When BiTeCl (P63mc) is measured, the formation enthalpy is -165.2 kJ/mol, or -0.5709 eV/atom (298 K, from decomposition vapour pressure data). According to PBE+D3(BJ), BiTeCl (bismuth telluride chloride) in P63mc has a formation energy per atom of -0.63 eV/atom. According to PBE+D3(BJ), GaSiGe2 in P1 (P1 order with 62% unlike pairs) (remark: doubtful: it includes the strain energy of another functional's geometry) has a formation energy per atom of 0.16 eV/atom. According to DFT (PBE), AlRuTi2 in P4/mmm has a formation energy per atom of -0.50 eV/atom. According to DFT-LDA, LaSb2As3 in P-6m2 has a formation energy per atom of -0.33 eV/atom. At the MACE-MPA-0 (machine-learned potential) level, MoSnTi2S8 in C2/m shows a formation energy per atom of -0.85 eV/atom. At the PW91 level, Hg3PbSe2Te2 in Cm (remark: doubtful: it includes the strain energy of another functional's geometry) shows a formation energy per atom of -0.20 eV/atom. According to DFT (PBE), A15 CoV3 (remark: doubtful: it includes the strain energy of another functional's geometry) has a formation energy per atom of -0.19 eV/atom. According to rev-vdW-DF2, Mo2WNbS8 in Pmm2 has a formation energy per atom of -1.06 eV/atom. At the DFT (PBE) level, Sn2S3Te in Ima2 shows a formation energy per atom of -0.28 eV/atom. At the rSCAN level, AgNb in Pmma (remark: doubtful: it includes the strain energy of another functional's geometry) shows a formation energy per atom of 0.29 eV/atom. According to PET-OMat-S (machine-learned potential), Ge2SiN4 in R3m has a formation energy per atom of -0.29 eV/atom. According to PET-OMAD-S+D3(BJ) (machine-learned potential), ordered InSe0.25S0.75 in P3m1 has a formation energy per atom of -0.54 eV/atom. According to PBE+D3(BJ), WTaSSe3 in P3m1 has a formation energy per atom of -0.74 eV/atom. At the DFT (PBEsol) level, SnTiCa2O6 in P4/mmm (remark: doubtful: it includes the strain energy of another functional's geometry) shows a formation energy per atom of -2.67 eV/atom. According to MACE-MPA-0 (machine-learned potential), rock-salt GeC in Fm-3m has a formation energy per atom of 1.21 eV/atom. According to MACE-MPA-0 (machine-learned potential), CuMg2O3 in P-3m1 has a formation energy per atom of -2.01 eV/atom. According to PET-MAD-S 1.6 (machine-learned potential), MoTiCSi in R3m has a formation energy per atom of -0.52 eV/atom. At the PET-OMat-S (machine-learned potential) level, In6PAs2Sb3 in P3m1 shows a formation energy per atom of -0.14 eV/atom. At the DFT (PBEsol) level, Al2NiCo in Pmn21 shows a formation energy per atom of -0.48 eV/atom. According to DFT (PBE), Sn2In3CuAg2 in Pm has a formation energy per atom of 0.04 eV/atom. At the DFT (PBE) level, V2CaBaO6 in P4/mmm shows a formation energy per atom of -2.69 eV/atom. According to DFT (PBE), SnHg2F6 in P-31m has a formation energy per atom of -1.67 eV/atom. According to PW91, orthorhombic zinc germanium dinitride has a formation energy per atom of -0.22 eV/atom. At the DFT (PBEsol) level, TlCe3 in Pm-3m shows a formation energy per atom of -0.09 eV/atom.